Calculated properties

[DFT-r2SCAN] CsCr2F6 in #74: largest atomic moment = 2.90 μB, magnetisation = 0.57 T, lead of parallel spins over the best other order = 4 meV per magnetic atom
[DFT-r2SCAN] Y2Si in #51: formation energy = -0.66 eV/atom
[DFT-r2SCAN] RbBaNiIrO6 in #166: volume = 13.7 Å³/atom
[G0W0@r²SCAN] SrHgNb2O7 in Imma: theoretical excess of the least direct gap over the band gap by G0W0, before the exciton = 0.13 eV
[r²SCAN+rVV10] ZrAg4As3 in #166: volume = 19.9 Å³/atom
[r²SCAN+rVV10] ScTeI7 in C2/m: magnetic moment = 0.00 μB/atom
[DFT-r2SCAN] Sr6C in #162: formation energy = 0.15 eV/atom
[DFT-r2SCAN] Cu5MgO8 in #14: volume = 10.1 Å³/atom
[r²SCANh] Na3CrF5 in Cm: volume = 13.1 Å³/atom
[r²SCAN+D4] ZrSi2S6 in P2/m: density = 2.36 g/cm³
[DFT-r2SCAN] YAuF6 in P21/c: volume = 13.6 Å³/atom
[DFT-r2SCAN] Au3IrOF4 in #2: largest atomic moment = 0.32 μB
[r²SCAN+rVV10] NiTe2 in #205: volume = 21.4 Å³/atom [experiment: NiTe2 (P-3m1): volume 22.94 Å³/atom (diffraction)]
[r²SCAN+rVV10] TiTa2O7 in #52: magnetic moment = 0.00 μB/atom
[r²SCAN+rVV10] AgHg2InTe4 in P-42m: volume = 34.1 Å³/atom
[r²SCAN+DMFT at 600 K] Sr4Mo3O10 in #139: magnetic ions' share of the states at the poorer edge of the gap by DMFT, taken as 0 if there is no gap or a wide band sets it = 0.00 %